Computed values

- MnZn3Te4 (#111), Ga dopant on a Zn site (Ga_Zn) (site 2 of 2), substitution level 1/12: DFT-HSE06 theoretical maximum gap around the Fermi energy 1.223 eV, theoretical highest occupied to lowest unoccupied eigenvalue gap 0.000 eV
- Cd2Hg2Se3Te (P1), neutral Se vacancy (site 1 of 3), 32-atom cell: DFT-r2SCAN theoretical maximum gap around the Fermi energy 0.679 eV, theoretical highest occupied to lowest unoccupied eigenvalue gap 0.679 eV
- LiNbO3-type MgTiO3 (R3c), In substituting for Mg, 1 in 8: DFT-PBEsol theoretical maximum gap around the Fermi energy 3.393 eV, theoretical highest occupied to lowest unoccupied eigenvalue gap 0.000 eV [lab value: undoped MgTiO3 (R-3): band gap 3.7 eV (298 K)]
- MgCdZn2Te4 (#38), Hg dopant on a Zn site (Hg_Zn), substitution level 1/8: AM05 theoretical maximum gap around the Fermi energy 0.983 eV, theoretical highest occupied to lowest unoccupied eigenvalue gap 0.983 eV
- Bi2Si3O9 (#176), Ag dopant on a Bi site (Ag_Bi), substitution level 1/4: DFT-PBEsol theoretical maximum gap around the Fermi energy 3.327 eV, theoretical highest occupied to lowest unoccupied eigenvalue gap 0.137 eV
- Mn2GeBr6 (#12), Cr dopant on a Mn site (Cr_Mn), substitution level 1/8: DFT-HSE06 theoretical maximum gap around the Fermi energy 2.966 eV, theoretical highest occupied to lowest unoccupied eigenvalue gap 2.966 eV, total spin moment per cell 39 μB, largest single-site spin moment (m_max) 4.564 μB
- ZnGeO3 (Pnma), Ti substituting for Ge, 1 in 8: DFT-HSE06 theoretical maximum gap around the Fermi energy 4.320 eV, theoretical highest occupied to lowest unoccupied eigenvalue gap 4.320 eV
- CoC4N2H4Cl2, neutral N antisite on the C site (N_C) in a sheet, 26-atom supercell: DFT-HSE06 (remark: doubtful) theoretical maximum gap around the Fermi energy 1.932 eV, theoretical highest occupied to lowest unoccupied eigenvalue gap 1.932 eV
- SiO2 (C2/m), S substituting for O (site 2 of 8), 1 in 24: DD-RSH-CAM theoretical maximum gap around the Fermi energy 9.164 eV, theoretical highest occupied to lowest unoccupied eigenvalue gap 9.164 eV [lab value: undoped SiO2 (quartz, P3121): band gap 9.0 eV (approximate)]
- Na3InSb2 (#14): DFT-HSE06 theoretical maximum gap around the Fermi energy 0.900 eV, theoretical highest occupied to lowest unoccupied eigenvalue gap 0.900 eV
- Ag2O3 (Fdd2), Bi substituting for Ag, 1 in 12: B3LYP theoretical maximum gap around the Fermi energy 0.829 eV, theoretical highest occupied to lowest unoccupied eigenvalue gap 0.826 eV
- PbCdSeTe (#1), neutral Te antisite on the Cd site (Te_Cd) (site 2 of 3), 36-atom supercell: r²SCAN50 theoretical maximum gap around the Fermi energy 2.819 eV, theoretical highest occupied to lowest unoccupied eigenvalue gap 2.819 eV
- AgIn5S4Se4 (#111), Zn dopant on an In site (Zn_In) (next to 2 S and 2 Se), substitution level 1/10: B1WC (remark: doubtful: the moment doesn't fit the electron count, so bands are partly filled on this k-mesh) theoretical maximum gap around the Fermi energy 0.464 eV, theoretical highest occupied to lowest unoccupied eigenvalue gap 0.000 eV, total spin moment per cell 0.501 μB, largest single-site spin moment (m_max) 0.120 μB
- ordered WS0.25Te1.75 (#156), neutral vacant Te site (Va_Te) (site 7 of 7), 36-atom supercell: DFT-HSE06 theoretical maximum gap around the Fermi energy 0.237 eV, theoretical highest occupied to lowest unoccupied eigenvalue gap 0.237 eV
- SrHN (Cmcm), Se substituting for N, 1 in 16: DFT-PBEsol theoretical maximum gap around the Fermi energy 1.154 eV, theoretical highest occupied to lowest unoccupied eigenvalue gap 0.000 eV
- Sc2GaAl3N6 (#156), S dopant on a N site (S_N) (site 5 of 6), substitution level 1/24: DFT-HSE06 theoretical maximum gap around the Fermi energy 2.103 eV, theoretical highest occupied to lowest unoccupied eigenvalue gap 0.000 eV
- Li4Ca3Si2N6 (#12), neutral interstitial N (N_i), 30-atom supercell: r²SCAN+D3(BJ)-ATM theoretical maximum gap around the Fermi energy 1.277 eV, theoretical highest occupied to lowest unoccupied eigenvalue gap 1.277 eV
- AlB3N4 (#215): DFT-HSE06 theoretical maximum gap around the Fermi energy 4.972 eV, theoretical highest occupied to lowest unoccupied eigenvalue gap 4.972 eV
- H4CrO2Cl2 (#12), S dopant on an O site (S_O), substitution level 1/6: DD-RSH-CAM (remark: not the ground state) theoretical maximum gap around the Fermi energy 6.708 eV, theoretical highest occupied to lowest unoccupied eigenvalue gap 6.708 eV, total spin moment per cell 12 μB, largest single-site spin moment (m_max) 3.764 μB
- Föppl-structure LiO, Ge dopant on a Li site (Ge_Li) (site 2 of 2), substitution level 1/16: DFT-HSE06 theoretical maximum gap around the Fermi energy 1.901 eV, theoretical highest occupied to lowest unoccupied eigenvalue gap 1.694 eV, total spin moment per cell 3 μB, largest single-site spin moment (m_max) 0.466 μB [lab value: undoped LiO (P63/mmc): optical gap 3.0 eV (powder, 295 K, UV/Vis diffuse reflectance)]
- PbSiO3 (P2/c), neutral Pb vacancy (site 3 of 3), 60-atom cell: DFT-r2SCAN theoretical maximum gap around the Fermi energy 3.359 eV, theoretical highest occupied to lowest unoccupied eigenvalue gap 0.000 eV
- low-pressure Mg3BN3, Ta dopant on a Mg site (Ta_Mg) (3-fold site), substitution level 1/24: DFT-HSE06 (remark: doubtful: the moment doesn't fit the electron count, so bands are partly filled on this k-mesh) theoretical maximum gap around the Fermi energy 1.902 eV, theoretical highest occupied to lowest unoccupied eigenvalue gap 0.000 eV, total spin moment per cell 2 μB, largest single-site spin moment (m_max) 0.735 μB
- RbGeSbBr6 (#149): DD-RSH-CAM theoretical maximum gap around the Fermi energy 4.279 eV, theoretical highest occupied to lowest unoccupied eigenvalue gap 4.279 eV
- RbCuO (#139), Sr dopant on a Rb site (Sr_Rb), substitution level 1/12: DFT-r2SCAN theoretical maximum gap around the Fermi energy 1.436 eV, theoretical highest occupied to lowest unoccupied eigenvalue gap 0.000 eV
- SrBiAsO5 (P-1): TPSSh theoretical maximum gap around the Fermi energy 4.287 eV, theoretical highest occupied to lowest unoccupied eigenvalue gap 4.287 eV
- K2PbZrSe4 (#10), Sr dopant on a K site (Sr_K) (site 1 of 2), substitution level 1/8: DFT-HSE06 (remark: doubtful: the k-mesh, or the interpolation on it, may be too coarse) theoretical maximum gap around the Fermi energy 0.873 eV
- RbBaRhF6 (F-43m): DFT-HSE06 theoretical maximum gap around the Fermi energy 4.721 eV, theoretical highest occupied to lowest unoccupied eigenvalue gap 4.721 eV
- Cs2MnCl4 (C2/m), Bi substituting for Mn, 1 in 4: DFT-HSE06 theoretical maximum gap around the Fermi energy 1.882 eV, theoretical highest occupied to lowest unoccupied eigenvalue gap 1.236 eV, total spin moment per cell 4 μB, largest single-site spin moment (m_max) 4.557 μB
- CdIn2GeO6 (#146), neutral In antisite on the Ge site (In_Ge), 40-atom supercell: HSE12 theoretical maximum gap around the Fermi energy 2.772 eV, theoretical highest occupied to lowest unoccupied eigenvalue gap 0.000 eV, total spin moment per cell 1 μB, largest single-site spin moment (m_max) 0.148 μB
- AlOCl, neutral vacant Al site (Va_Al) in a sheet, 24-atom supercell: DFT-PBEsol theoretical maximum gap around the Fermi energy 4.007 eV, theoretical highest occupied to lowest unoccupied eigenvalue gap 0.000 eV
- MgZnS2 (I-42d), neutral S vacancy, 32-atom cell: DFT-PBEsol theoretical maximum gap around the Fermi energy 2.075 eV, theoretical highest occupied to lowest unoccupied eigenvalue gap 2.075 eV
- Sr3SbBr3 (#221), neutral vacant Sb site (Va_Sb), 28-atom supercell: vdW-DF-cx theoretical maximum gap around the Fermi energy 1.230 eV, theoretical highest occupied to lowest unoccupied eigenvalue gap 0.000 eV